First-principles data

MgTl₂Cl₄ (No. 12), (110) surface, thickness t = 10.8 Å; HISS; theoretical energy band gap 4.91 eV
Ni₇PdCu₄Sn₄ (No. 47); DFT-HSE06; theoretical energy band gap 0.00 eV
NbMoSi (No. 189); DFT (LDA); theoretical energy band gap 0.00 eV
PdAuAg₄ (No. 12), (100) surface, thickness t = 8.5 Å; DFT-HSE06; theoretical energy band gap 0.00 eV
Bi₂TeSeS (No. 12); SCAN+rVV10; theoretical energy band gap 0.45 eV
BaCuSi (P-6m2); DFT-HSE06; theoretical energy band gap 0.00 eV
YHOSe (No. 11), (010) surface, thickness t = 13.8 Å; DFT-r2SCAN; theoretical energy band gap 2.83 eV
Hf2TiTaS2Te5Se (Pm); HSE06+D3(BJ); theoretical energy band gap 0.00 eV
PtSbSe (No. 156), (112̄0) surface, thickness t = 15.5 Å; DFT-PBEsol; theoretical energy band gap 0.00 eV
WCrB2 (I41md), (110) surface, 6.4 Å film; DFT-HSE06; theoretical energy band gap 0.00 eV
CaMgAu₂ (No. 166), (112̄0) surface, thickness t = 7.0 Å; DFT-HSE06; theoretical energy band gap 0.00 eV
Pd3Al (I4/mcm), (101) surface, 6.7 Å film; HISS; theoretical energy band gap 0.00 eV
Ca₂PdPtO₆ (No. 149); LAK; theoretical energy band gap 1.64 eV
Rh₂Co₃ (No. 139); PBEsol+DMFT; theoretical energy band gap 0.00 eV
Rb₂BaCd₂S₄ (No. 12); DFT-HSE06; theoretical energy band gap 2.71 eV
Cu₂In₂Sb (No. 12), (100) surface, thickness t = 8.6 Å; DFT-HSE06; theoretical energy band gap 0.00 eV
GdTlSe2 (R-3m), (11-20) surface, 4.1 Å film; DFT-HSE06; theoretical energy band gap 2.75 eV
YbPtGe (No. 62), (010) surface, thickness t = 6.5 Å; DFT-HSE06; theoretical energy band gap 0.00 eV; vs experimental value: bulk YbPtGe (Pnma): band gap 0 eV (a metal, no gap)
V₆CrGa (No. 200); DFT-PBEsol; theoretical energy band gap 0.00 eV
Ta7Nb (I4/mmm), (100) surface, 11.6 Å film; DFT-HSE06; theoretical energy band gap 0.00 eV
MnCo₄Ni₄ (No. 139), (100) surface, thickness t = 3.7 Å; DFT-HSE06; theoretical energy band gap 0.00 eV
Fe₂CoPdNi₂ (No. 12), (100) surface, thickness t = 3.8 Å; PBEsol+DMFT; theoretical energy band gap 0.00 eV
tetragonal double perovskite barium holmium tantalate; DFT-HSE06; theoretical energy band gap 5.16 eV
Pt₃Ag₂ (No. 166), (0001) surface, thickness t = 11.7 Å; DFT-HSE06; theoretical energy band gap 0.00 eV